First-principles data

crystal; symmetry; method; V/N [Å3/atom]; expt.
orthorhombic Sr3Co2O5Cl2; Immm; DFT (PBE); 16.0; Sr3Co2O5Cl2 (I4/mmm): volume = 15.06 Å³/atom (diffraction)